LAK gives ordered Sn0.5Ge0.25Si0.25 in R3m, #160 a volume of 29.7 Å3/atom. PBE gives TiGeO4 in Cmmm a volume of 10.3 Å3/atom. PET-OMat-S (machine-learned potential) gives Co3NiCu3In in P-6m2 a volume of 12.5 Å3/atom. GFN1-xTB (tight binding) predicts that CSi5 in Imm2, #44 has a volume of 17.8 Å3/atom. TPSS predicts that KMgYN2 in P-4m2, #115 (at a pressure of 2 GPa) has a volume of 20.9 Å3/atom. PET-MAD-S 1.6 (machine-learned potential) gives alpha-Zr in P63/mmc a volume of 23.6 Å3/atom. As measured, it has a volume of 23.28 Å³/atom (diffraction). PET-OMAD-S+D3(BJ) (machine-learned potential) gives ZrTiN2O in Cc (-1% biaxial strain in the (001) plane) a volume of 11.0 Å3/atom. PBE+U predicts that CsGdZnTe3 in P21/m has a volume of 38.3 Å3/atom. When CsGdZnTe3 (Cmcm) is measured, the volume is 35.98 Å³/atom (153 K, diffraction). GFN1-xTB (tight binding) predicts that InGaN2 in P3m1 (+1.5% biaxial strain in the (11-20) plane) has a volume of 15.2 Å3/atom. r²SCAN gives SrB6 in Pm-3m, #221 a volume of 10.5 Å3/atom. PBE predicts that ordered Ta0.5Nb0.5Co3 in P4/mmm, #123 (-2.4% (100) biaxial strain) has a volume of 11.7 Å3/atom. LDA gives NiO in F-43m a volume of 10.2 Å3/atom. Measurements on NiO (Fm-3m) find a volume of 9.12 Å³/atom (diffraction).